Simulation summary

## Pd2Ir (No. 62), same cell size and shape as CoPd2
GGA-PBEsol results
density of states within about 0.4 eV of the Fermi level: 1.329 states/eV per atom

## WOCl2 (No. 12)
r2SCAN+rVV10 results
density of states within about 0.4 eV of the Fermi level: 0.242 states/eV per atom

## orthorhombic CoMnSi (No. 62)
optB88-vdW results
density of states within about 0.4 eV of the Fermi level: 0.731 states/eV per atom
spin polarisation near the Fermi level: -19.31 %
largest spin moment on one atom: 2.781 μB
measured: ordered moment 2.6 μB (TiNiSi type, for Mn)

## CuRu9Fe2 (No. 123), same cell size and shape as Fe2Ni9Cu
r²SCAN results
density of states within about 0.4 eV of the Fermi level: 0.886 states/eV per atom

## Al8Ru2Ni3Rh3 (No. 123), +1% equibiaxial strain in (001), other strain components zero
r2SCAN+SOC results
density of states within about 0.4 eV of the Fermi level: 0.337 states/eV per atom
energy relative to the unstrained cell: 3.653 meV/atom
mean in-plane stress, positive in tension: 4.385 GPa

## Ni2ScSi3 (No. 139), +1% axial strain in the [100] direction
r²SCAN results
density of states within about 0.4 eV of the Fermi level: 0.455 states/eV per atom
energy relative to the unstrained cell: 0.763 meV/atom
uniaxial stress, positive in tension: 1.813 GPa

## Sc3CoAg2 (Cmmm), -1.2% biaxial strain in the (001) plane
r2SCAN+rVV10 results
density of states within about 0.4 eV of the Fermi level: 0.706 states/eV per atom
energy relative to the unstrained cell: 2.171 meV/atom
mean in-plane stress, positive in tension: -1.321 GPa

## Pt4Cr (No. 2)
r²SCAN results
density of states within about 0.4 eV of the Fermi level: 1.120 states/eV per atom
largest spin moment on one atom: 3.098 μB

## Pt4SnS7Se3 (No. 156), at a pressure of 1.5 GPa
LDA results
density of states within about 0.4 eV of the Fermi level: 0.142 states/eV per atom

## WTa3B4 (No. 8), ordered variant in Imm2
SOGGA results
density of states within about 0.4 eV of the Fermi level: 0.280 states/eV per atom

## ZrTaBSn (No. 156)
GGA-PBEsol results
density of states within about 0.4 eV of the Fermi level: 0.404 states/eV per atom

## Sb3InTe6 (No. 166), R-3m atomic arrangement with 17% mixed pairs
rev-vdW-DF2 results
density of states within about 0.4 eV of the Fermi level: 0.227 states/eV per atom
energy relative to the R3m order: 1.642 meV/atom

## Ti5Ge3O (No. 193)
r²SCAN results
density of states within about 0.4 eV of the Fermi level: 0.532 states/eV per atom

## CuMnZr2 (No. 71), +3% equibiaxial strain in (001), other strain components zero
GGA-PBEsol results
density of states within about 0.4 eV of the Fermi level: 0.969 states/eV per atom
energy relative to the unstrained cell: 26.73 meV/atom
mean in-plane stress, positive in tension: 8.550 GPa

## Y2SrS3 (No. 164), P-3m1 atomic arrangement with 17% mixed pairs
r2SCAN-L results
density of states within about 0.4 eV of the Fermi level: 0.345 states/eV per atom

## MnCo2Ni9 (P4/mmm)
TM results
density of states within about 0.4 eV of the Fermi level: 1.061 states/eV per atom
spin polarisation near the Fermi level: -61.73 %
largest spin moment on one atom: 3.339 μB

## Al6N3As2Sb (No. 8)
r2SCAN-L results
density of states within about 0.4 eV of the Fermi level: 0.123 states/eV per atom

## HfSc8P6 (No. 148), at a pressure of 1.5 GPa
r²SCAN results
density of states within about 0.4 eV of the Fermi level: 0.446 states/eV per atom
shear modulus (Hill average): 49.33 GPa
Young's modulus (Hill average): 122.9 GPa
elastic constant C11: 157.5 GPa
elastic constant C12: 59.65 GPa
elastic constant C13: 53.35 GPa

## RhMn3 (No. 115)
r²SCAN results
density of states within about 0.4 eV of the Fermi level: 0.638 states/eV per atom
largest spin moment on one atom: 3.339 μB
measured: RhMn3 (Pm-3m): ordered moment 3.6 μB (for Mn, 77 K, neutron powder diffraction)

## Zr4Ni5Ag3Sn4 (P-43m), on the lattice of Zr4Ag3Pd5Sn4
HSE results
density of states within about 0.4 eV of the Fermi level: 0.287 states/eV per atom

## Al4Co4TaTi3 (No. 25)
LDA results
density of states within about 0.4 eV of the Fermi level: 1.021 states/eV per atom

## SnNiRe (No. 215), at a pressure of 15 GPa
r²SCAN results
density of states within about 0.4 eV of the Fermi level: 0.769 states/eV per atom
spin polarisation near the Fermi level: 12.20 %
largest spin moment on one atom: 0.610 μB

## Sn3Zn3Se4Te2 (No. 12)
GGA-PBEsol results
density of states within about 0.4 eV of the Fermi level: 0.249 states/eV per atom

## NbZr3O8 (No. 25)
TPSS results
density of states within about 0.4 eV of the Fermi level: 0.333 states/eV per atom